First-principles data

With MACE-MPA-0 (machine-learned potential), we obtain for Na₂AgI₃ in P3̄m1, No. 164 an elastic constant C44 of 8.81 GPa, a Poisson's ratio (Hill average) of 0.328, a longitudinal speed of sound in a polycrystal of 2.567 km/s, a transverse speed of sound in a polycrystal of 1.300 km/s and an elastic Debye temperature of 135.6 K.
Calculations on La₂FeAlO₆ in Fm3̄m, No. 225 with MACE-MPA-0 (machine-learned potential) yield a shear modulus (Hill average) of 97.79 GPa, a Young's modulus (Hill average) of 244.5 GPa, an elastic constant C11 of 279.6 GPa, an elastic constant C12 of 104.8 GPa and an elastic constant C44 of 105.4 GPa.
Calculations on SrBiO3 in P21/c with DFT (r2SCAN) yield a lattice constant a of 5.958 Å, a lattice constant b of 6.140 Å, a lattice constant c of 10.38 Å, a density of 7.355 g/cm³, a mean distance to the nearest neighbour of 2.226 Å and a β of the conventional cell of 124.9 °. Measurements on it find a = 5.948 Å (diffraction refinement in P21/n, on the paper's own axes).
With HSE06@PBE, we obtain for AlN in Fm-3m a calculated band gap of 5.99 eV. Experiment gives AlN (hexagonal) a band gap of 6.2 eV (300 K, direct).
With SCAN, we obtain for GaAlO₃ in Cm, No. 8 a mean electron effective mass of 0.33 m_e.
Calculations on villiaumite (NaF) with GW (G0W0@LDA) yield a calculated band gap of 10.67 eV. In experiments on NaF (Fm-3m), the band gap is 11.5 eV (approximate value).
With MACE-MPA-0 (machine-learned potential), we obtain for a sheet of PbSe (remark: without LO-TO splitting) a highest zone-center phonon frequency of 158 cm-1.
Calculations on TaVSe₅ in I4mm, No. 107 with hybrid DFT (HSE06) yield a net magnetic moment of 0.09 μB/atom.
Calculations on corundum-type In₂O₃ (biaxial ε∥ = -0.8%, (0001) plane) with DFT (PBEsol) yield an energy relative to the unstrained cell of 1.723 meV/atom and a mean in-plane stress, positive in tension of -2.493 GPa.
Calculations on Ga₃AlSb₄ in R3m, No. 160 (+3.38% [0001]/[11̄00] shear strain) with DFT (PBEsol) yield a calculated smallest direct gap of 0.189 eV.
With rev-vdW-DF2, we obtain for Zn2CdPbO4 in P4mm a formation energy of -1.04 eV/atom.
With DFT (PBEsol), we obtain for LaB₆ in Pm3̄m, No. 221 (external pressure of 2 GPa) a lowest optical phonon at the zone centre (negative if imaginary) of 190.2 cm⁻¹.